Computed values

Compound & Symmetry & System & Functional & Remark & Result & experiment \\
\hline
tantalum mononitride & P63/mmc & (10-10) face, 5.1 Å thick layer & r2SCAN & - & DOS near E_F (about ±0.2 eV) 0.514 states/eV per atom & - \\
tetragonal tungsten disilicide & - & point defect Ga_Si, doped with 25% gallium and biaxially strained by -0.5% in the (001) plane & r2SCAN & - & DOS near E_F (about ±0.4 eV) 0.271 states/eV per atom & - \\
GaAl2PAs2 & Imm2 & neutral point defect V_Ga, 30-site supercell & PBE & doubtful: the moment doesn't fit the electron count, so bands are partly filled on this k-mesh & computed largest energy gap near the Fermi level 1.359 eV; computed energy gap between occupied and unoccupied states 0.000 eV & - \\
In2GaAs3 & Imm2 & (100) surface, 6.3 Å film & PBE+D3 & - & IP 4.88 eV & - \\
ordered Sn0.6Si0.4 & R-3m & neutral point defect V_Si (next to 4 Sn), 30-atom simulation cell, Sn-rich chemical potentials & PBEsol & - & formation enthalpy 0.66 eV & - \\
SnGe5N8 & R-3m & S substituting for N (next to 4 Ge), 1 in 16 & SevenNet-0 (machine-learned potential) & - & substitution energy E_sub 0.59 eV & - \\
aluminum nitride & F-43m & (110) face, 15.5 Å thick layer & LAK & - & E_vac − E_CBM 2.55 eV & AlN (wurtzite, P63mc): electron affinity = 1.9 eV (298 K) \\
NbSi5C6 & P3m1 & point defect B_C (site 4 of 6), 1 out of 24 & PBE & - & DOS near E_F (about ±0.4 eV) 0.224 states/eV per atom & - \\
tantalum(V) oxide & Cmmm & neutral point defect V_Ta, 28-atom simulation cell, Ta-rich chemical potentials & PET-OMat-S (machine-learned potential) & - & formation enthalpy 13.07 eV & - \\
TaMoS4 & P-6m2 & As substituting for S (next to 3 Ta), 6.25% As & PBE+D3(BJ) & - & unit-cell edge length a 3.219 Å; c 12.10 Å; average distance from the dopant site to its 3 nearest neighbors 2.639 Å; ΔV_atom/V_atom 0.361 % & - \\
In2GaSb3 & P3m1 & - & PBE & doubtful: it includes the strain energy of another functional's geometry & ΔE_f -0.11 eV atom⁻¹ & - \\
Li2CdSiO4 & Pmn21 & - & PBEsol & - & CBM effective mass 0.41 mₑ & - \\
LaAuIn & P-62m & point defect Ag_Au (next to 6 In and 3 La), 1 out of 9 & r2SCAN & - & DOS near E_F (about ±0.4 eV) 0.523 states/eV per atom & - \\
Ta2W2CN3 & P3m1 & (11-20) face, 4.4 Å thick layer & PET-OMat-S (machine-learned potential) & - & γ_surf 2.59 J/m^2 & - \\
Na2AgBi3S6 & P-1 & - & PBE & - & computed largest energy gap near the Fermi level 0.895 eV; computed energy gap between occupied and unoccupied states 0.895 eV & - \\
LiTiO2 & - & (001)-oriented slab, approximately 8 Å thick & optB88-vdW & - & DOS near E_F (about ±0.2 eV) 0.237 states/eV per atom & - \\
zinc(II) sulfide & - & (10-10)-oriented slab, approximately 13 Å thick & HSE06@PBE & - & computed bandgap 3.30 eV & - \\
Ga2Al4PAs5 & P3m1 & point defect Hg_Ga (site 1 of 2), 12.5% Hg substitution & PBEsol & - & unit-cell edge length a 3.981 Å; c 19.75 Å; average distance from the dopant site to its 4 nearest neighbors 2.584 Å; ΔV_atom/V_atom 0.765 % & - \\
2H-lanthanum dibromide & - & ultrathin sheet, thickness of 2 layers & PBE+D3(BJ) & - & avg. NN distance r_NN 3.039 Å; geometric thickness (center to center of the outermost atoms) 10.74 Å; avg. interlayer spacing 6.889 Å & - \\
TiSn3S7Se & Cm & ultrathin sheet, 1 layer thick & LDA & - & E_vac − E_CBM 6.22 eV & - \\
AlSb & - & (11-20) film, about 11 Å thick & HSE06 & - & computed bandgap 1.70 eV & - \\
ordered Mg0.5Zn0.5Se & P-4m2 & point defect Ga_Mg, 1 out of 8 & PBE & - & M_tot per cell 0.926 Bohr magnetons; largest local spin magnetic moment μ_spin 0.183 Bohr magnetons & - \\
HfPtS2Se2 & Pm & - & rev-vdW-DF2 & - & unit-cell edge length a 5.923 Å; cell length b 3.663 Å; c 5.978 Å; D_calc 7.626 g cm⁻³; avg. NN distance r_NN 2.488 Å; cell angle beta (conventional cell) 90.56 degrees & - \\
antimony(III) selenide & Pnma & ultrathin sheet, thickness of 2 layers & LDA & - & IP 5.05 eV & Sb2Se3 (orthorhombic, Pbnm setting, Pnma): ionisation energy = 5.13 eV ((100) face, XPS valence band edge and secondary electron cut-off) \\
ordered Rb0.5Li0.5F & C2/c & (001) face, 3.9 Å thick layer & PBEsol & - & IP 6.07 eV & - \\
YInN2 & P-3m1 & - & RPBE & - & computed largest energy gap near the Fermi level 0.866 eV; computed energy gap between occupied and unoccupied states 0.866 eV & - \\
BiSbS3 & Cm & neutral point defect V_Sb (5-fold site), pure-element reservoirs, 30-atom supercell & rev-vdW-DF2 & doubtful: it includes the strain energy of another functional's geometry & formation enthalpy 1.61 eV & - \\
TiVO4 & P-421m & - & r2SCAN & - & DOS near E_F (about ±0.4 eV) 0.349 states/eV per atom; spin polarisation near the Fermi level 99.56 %; largest local spin magnetic moment μ_spin 1.022 Bohr magnetons & - \\
B1 barium sulphide & - & (110) face, 6.8 Å thick layer & PET-OMat-S (machine-learned potential) & - & γ_surf 0.70 J/m^2 & - \\
Y2Sc2InGa2N7 & Imm2 & - & PET-OMat-S (machine-learned potential) & - & highest zone-center phonon frequency of the computed cell 620.5 cm⁻¹ & - \\
Co2ZrSi2 & I4/mmm & (100) surface, 5.6 Å film & PBE & - & electron work function 4.22 eV & - \\
ordered In0.25Ga0.75S & P3m1 & - & HSE06@PBE & - & computed largest energy gap near the Fermi level 2.022 eV; computed energy gap between occupied and unoccupied states 2.022 eV & - \\